Simulation summary

With BLYP, we obtain for erbium monosilicide (Cmcm, #63) an a of 4.292 Å, a cell parameter along the b axis of 10.559 Å and a unit-cell parameter c of 3.857 Å. In the lab, it shows a = 4.19, b = 10.35, c = 3.78 Å (diffraction, on the paper's own axes).

Calculations on chalcopyrite AgAlS2 (I-42d) with B3LYP yield an a of 5.825 Å and a unit-cell parameter c of 10.523 Å. As measured, it has a = 5.72, c = 10.13 Å (chalcopyrite).

Calculations on BaFeSi4O10 (P4/ncc) with revTPSS yield an a of 7.562 Å and a unit-cell parameter c of 16.338 Å. In the lab, it shows a = 7.516, c = 16.077 Å (gillespite).

Calculations on pyrochlore ytterbium titanate with BLYP yield an a of 10.214 Å. Experimentally, Yb2Ti2O7 (Fd-3m) has a = 10.091 Å (diffraction).

Calculations on Hf3Si2 (P4/mbm, #127) with vdW-DF3-opt2 yield an a of 7.005 Å and a unit-cell parameter c of 3.627 Å. In experiments on Hf3Si2 (P4/mbm), a = 7 Å (U3Si2 type).

With r2SCAN+U+rVV10, we obtain for Cu3Mg(OH)6Cl2 (P-3m1) an a of 6.210 Å and a unit-cell parameter c of 5.693 Å. In the lab, it shows a = 6.273, c = 5.747 Å (293 K, diffraction).

With r2SCAN, we obtain for Ba3Bi2TeO9 (P-3c1, #165) an a of 6.212 Å and a unit-cell parameter c of 14.819 Å. When it is measured, a = 6.183, c = 14.864 Å (diffraction).

Calculations on tin(IV) fluoride (I4/mmm, #139) with SCAN yield an a of 4.071 Å and a unit-cell parameter c of 7.784 Å. Experimentally, it has a = 4.05, c = 7.93 Å (diffraction).

Calculations on monoclinic double perovskite strontium yttrium niobate with r2SCAN yield an a of 5.807 Å, a cell parameter along the b axis of 5.886 Å, a unit-cell parameter c of 10.066 Å and a crystallographic angle β of 125.01 degrees.

Calculations on LiFePO4 (Pnma) with rVV10 yield an a of 10.368 Å, a cell parameter along the b axis of 6.036 Å and a unit-cell parameter c of 4.719 Å. Measurements on it find a = 10.316, b = 6.01, c = 4.699 Å (293 K, diffraction, on the paper's own axes).

Calculations on NaV2O5 (Pmmn) with HSE06+D3 yield an a of 3.574 Å, a cell parameter along the b axis of 11.137 Å and a unit-cell parameter c of 4.667 Å. Experiment gives it a = 11.316, b = 3.611, c = 4.797 Å (alpha' high-temperature orthorhombic, 300 K, X-ray diffraction, on the paper's own axes).

Calculations on θ-CuAl2 (I4/mcm) with PBE yield an a of 6.052 Å and a unit-cell parameter c of 4.884 Å. In the lab, it shows a = 6.054, c = 4.894 Å (θ, tetragonal).